DFT results

A15 Ta₃Sn, Ta-site Cu (Cu_Ta), 1 out of 24
functional: HSE06 hybrid DFT
electronic density of states near the Fermi level (within about 0.4 eV): 0.624 states/eV per atom

monoclinic Sr₂Pt₂Al₃ [C2/m, no. 12], (100) surface, 9.7 Å thick
functional: HSE06 hybrid DFT
remark: doubtful: it includes the strain energy of another functional's geometry
surface formation energy: 1.03 J/m²

rhombohedral zinc oxide (ZnO) [R3m, no. 160]
functional: r²SCAN+D3(BJ)-ATM
mean atomic volume: 11.7 A^3/atom
observed: ZnO (P63mc): volume 11.80 Å³/atom (diffraction)

rhombohedral Ru₆Pt [R3̄m, no. 166], (112̄0) surface, 4.0 Å thick
functional: HSE06 hybrid DFT
remark: doubtful: it includes the strain energy of another functional's geometry
surface formation energy: 2.81 J/m²

rhombohedral Ti₄Mo₃ [R3̄m, no. 166]
functional: SevenNet-l3i5 (machine-learned potential)
arithmetic mean of the Voigt and Reuss shear moduli: 21.13 GPa
Hill-averaged Young's modulus: 60.97 GPa
elastic constant C11: 208.9 GPa
elastic constant C12: 174.5 GPa
elastic constant C13: 154.5 GPa
elastic constant C33: 220.8 GPa

TaMo3Se8 [Pm]
functional: rVV10
ΔH_f: -0.63 eV atom⁻¹

monoclinic Ta₅Co [C2/m, no. 12], (100) surface, 19.2 Å thick
functional: EAM (force field)
surface formation energy: 2.52 J/m²

orthorhombic ordered InP₀.₁₂₅As₀.₇₅Sb₀.₁₂₅ [Fmm2, no. 42]
functional: GGA-PBEsol
calculated HOMO-LUMO gap: 0.000 eV

trigonal Sr₃TaAl₂O₉ [P3̄m1, no. 164], Al-site Zn (Zn_Al), 1 out of 6
functional: r2SCAN meta-GGA
electronic density of states near the Fermi level (within about 0.4 eV): 0.461 states/eV per atom

monoclinic BaMgAu₂Zn [C2, no. 5]
functional: GGA-PBEsol
electronic density of states near the Fermi level (within about 0.4 eV): 0.466 states/eV per atom

monoclinic magnesium metavanadate (MgV₂O₆) [C2/m, no. 12], vanadium-site Nb (Nb_V), 1 out of 12
functional: HSE06 hybrid DFT
remark: doubtful: a label or description may not fit the structure that was computed
calculated maximum bandgap in the neighbourhood of the Fermi energy: 4.177 eV
calculated HOMO-LUMO gap: 4.177 eV

CuAu-type copper indium sulfide, Cu-site Li (Li_Cu), 1 out of 8
functional: r2SCAN meta-GGA
substitution energy E_sub: -1.94 eV